DFT results

[HSE06] TiAuIn2 (space group No. 123), -1.2% uniaxial strain along [001] (remark: without LO-TO splitting): highest optical phonon frequency at Γ = 233 cm^-1
[MACE-MPA-0 (machine-learned potential)] AgH3N3C3O3Cl (space group No. 160) (remark: without LO-TO splitting): highest optical phonon frequency at Γ = 3214 cm^-1
[PBEsol] NaGeSb (space group No. 186) (remark: without LO-TO splitting): highest optical phonon frequency at Γ = 221 cm^-1
[PET-OMat-S (machine-learned potential)] Ti6HfNb2In3 (space group No. 65), -2.4% biaxial strain in the (001) plane (remark: without LO-TO splitting): highest optical phonon frequency at Γ = 250 cm^-1
[HSE06] L12 ZrAl3 (remark: without LO-TO splitting): highest optical phonon frequency at Γ = 330 cm^-1
[PBEsol] 15R-ZnS, -4.5% uniaxial strain along [1-100] (remark: without LO-TO splitting): highest optical phonon frequency at Γ = 345 cm^-1 [measured: unstrained ZnS (F-43m): highest zone-centre phonon 277 cm⁻¹ (Raman scattering at room temperature)]
[MACE-MPA-0 (machine-learned potential)] ScIrFeGa (space group No. 216) (remark: without LO-TO splitting): highest optical phonon frequency at Γ = 237 cm^-1
[r²SCAN] FeB-type TiB (remark: without LO-TO splitting): highest optical phonon frequency at Γ = 776 cm^-1
[PET-OMAD-S (machine-learned potential)] Sr2AuO2F (space group R-3m) (remark: without LO-TO splitting): highest optical phonon frequency at Γ = 588 cm^-1
[r²SCAN+D3(BJ)] Ag6N2O6SeS (space group R3) (remark: without LO-TO splitting): highest optical phonon frequency at Γ = 993 cm^-1
[PET-OMat-S (machine-learned potential)] Ti4Ru3Cu (space group Pmmm) (remark: without LO-TO splitting): highest optical phonon frequency at Γ = 287 cm^-1
[PET-OMat-S (machine-learned potential)] AgCu2Sn (space group No. 119) (remark: without LO-TO splitting): highest optical phonon frequency at Γ = 164 cm^-1
[HSE06] RbCO3 (space group No. 167), on the lattice of CsCO3 (remark: without LO-TO splitting): highest optical phonon frequency at Γ = 1447 cm^-1
[PBEsol] MoPt (space group Pmma), -0.5% uniaxial strain along [001] (remark: without LO-TO splitting): highest optical phonon frequency at Γ = 230 cm^-1
[MACE-MPA-0 (machine-learned potential)] Ti3Rh (space group No. 225) (remark: not the ground state; without LO-TO splitting): highest optical phonon frequency at Γ = 207 cm^-1
[r²SCAN+rVV10] Sn3O4 (space group No. 14), +3.6% biaxial strain in the (100) plane, other dimensions held (remark: without LO-TO splitting): highest optical phonon frequency at Γ = 665 cm^-1 [measured: Sn3O4 (monoclinic, P21/c): highest zone-centre phonon 700 cm⁻¹ (film, 295 K, Raman)]
[HSE06] Sn2TiO4 (space group No. 164) (remark: without LO-TO splitting): highest optical phonon frequency at Γ = 730 cm^-1
[SevenNet-0 (machine-learned potential)] K2HgSe (space group No. 225) (remark: without LO-TO splitting): highest optical phonon frequency at Γ = 111 cm^-1
[PBEsol] L12 TiIr3 (space group Pm-3m), +1% biaxial strain in the (001) plane (remark: without LO-TO splitting): highest optical phonon frequency at Γ = 215 cm^-1
[r²SCAN] Cu2MnSnSSe3 (space group No. 8) (remark: without LO-TO splitting): highest optical phonon frequency at Γ = 306 cm^-1
[PBEsol] Cd4SSeTe2 (space group P-42m), +2.25% shear strain between [001] and [100] (remark: without LO-TO splitting): highest optical phonon frequency at Γ = 242 cm^-1
[EAM (force field)] Mo2Ag2Cu (space group No. 107), at 8 GPa (remark: doubtful: it relaxed to a cell whose proportions differ from the given one's by over 8%; without LO-TO splitting): highest optical phonon frequency at Γ = 234 cm^-1
[HSE06] SrLaAg2Si2 (space group No. 164), on the lattice of SrLaAg2Ge2 (remark: without LO-TO splitting): highest optical phonon frequency at Γ = 234 cm^-1
[r²SCAN] rhombohedral LaGaO3, +3.6% biaxial strain in the (0001) plane, other dimensions held (remark: without LO-TO splitting): highest optical phonon frequency at Γ = 625 cm^-1